Computed values

InGa3Al2P6 [P3m1] was studied in r2SCAN meta-GGA, where its volume equals 21.2 Å³ per atom.
MgCuF4 [P21/c] was studied in HISS, where its volume equals 11.1 Å³ per atom.
Sr3AuN [Pm-3m] was studied in PET-OMAD-S (machine-learned potential), where its volume equals 26.5 Å³ per atom.
Pd2Tl3 [P-3m1] was studied in DFT (PBEsol), where its volume equals 21.5 Å³ per atom.
Within SevenNet-0 (machine-learned potential), BiAsOS2 [Ima2] is found to have a volume of 19.8 Å³ per atom.
Within PET-OMAD-S+D3(BJ) (machine-learned potential), hexagonal antiperovskite Ba3NSb [P63/mmc] is found to have a volume of 30.2 Å³ per atom.
AlGeO3 [P-31m] (at 5 GPa) was studied in optPBE-vdW, where its volume equals 11.6 Å³ per atom.
Ti2PdN [R-3m] was studied in TM, where its volume equals 12.7 Å³ per atom.
Within DFT (PBEsol), HfSi3C4 [R3m] is found to have a volume of 11.6 Å³ per atom.
Sc2SSeH2 [P-3m1] was studied in r2SCAN meta-GGA, where its volume equals 13.3 Å³ per atom.
Within HSE06 hybrid DFT, Ti2CoRuPt2Al2 [C222] is found to have a volume of 14.1 Å³ per atom.
Within HSE06+D3, NBrCl [P-1] is found to have a volume of 29.8 Å³ per atom.
CsK2ScP2O8 [P-3m1] (uniaxially strained by +1.2% along [11-20]) was studied in HSE06 hybrid DFT, where its volume equals 15.0 Å³ per atom. As measured, unstrained CsK2ScP2O8 (P-3m1) has a volume of 14.72 Å³/atom (293 K, diffraction).
Within HISS, Ga2NAs [P3m1] (+0.5% biaxial strain in the (0001) plane) is found to have a volume of 16.5 Å³ per atom.
KBeSb [P-6m2] was studied in AM05, where its volume equals 27.5 Å³ per atom.
hexagonal MoP was studied in DFT-LDA, where its volume equals 13.9 Å³ per atom. Measurements on it find a volume of 14.35 Å³/atom (diffraction).
Within r2SCAN meta-GGA, Au2MnZrSe4 [Fmm2] is found to have a volume of 26.4 Å³ per atom.
Within PET-OMat-S (machine-learned potential), WZnAl2 [Fmmm] is found to have a volume of 14.9 Å³ per atom.
Ni2B [I4/mcm] (-1% biaxial strain parallel to (001)) was studied in r2SCAN meta-GGA, where its volume equals 8.4 Å³ per atom. In experiments on unstrained Ni2B (I4/mcm), the volume is 8.82 Å³/atom (diffraction).
Within vdW-DF3-opt2, Ca2Pt3Cu [R-3m] is found to have a volume of 17.9 Å³ per atom.
CaPtAs [P-6m2] was studied in vdW-DF2, where its volume equals 23.3 Å³ per atom.
Zr4CuSnC2 [P-6m2] was studied in r2SCAN meta-GGA, where its volume equals 17.0 Å³ per atom.
Within DFT (PBEsol), Cd2MgS2Te [Imm2] is found to have a volume of 26.9 Å³ per atom.
CuHgInTe3 [P1] was studied in r2SCAN+D4, where its volume equals 31.6 Å³ per atom.
Ti3SnH [Pm-3m] was studied in r2SCAN meta-GGA, where its volume equals 14.4 Å³ per atom.
AuCu3Li4 [P4/mmm] was studied in SG4, where its volume equals 13.0 Å³ per atom.
Na2CaHfTe4 [P2/m] was studied in PET-MAD-S 1.6 (machine-learned potential), where its volume equals 30.3 Å³ per atom.
Within r2SCAN meta-GGA, SrLaInSn [F-43m] is found to have a volume of 31.9 Å³ per atom.
VF5 [Cc] (at 0.5 GPa) was studied in rVV10 (remark: doubtful: two programs disagree under rVV10), where its volume equals 13.6 Å³ per atom. Measurements on VF5 (Pnma) at ambient pressure find a volume of 14.16 Å³/atom (diffraction).
BaCaMo2O8 [I-4] was studied in DFT (PBEsol), where its volume equals 14.6 Å³ per atom.
Within optB86b-vdW, ZrMo2SiC4 [P3m1] is found to have a volume of 12.9 Å³ per atom.
CsKRb2Mg4P4 [I4mm] was studied in r2SCAN meta-GGA, where its volume equals 27.1 Å³ per atom.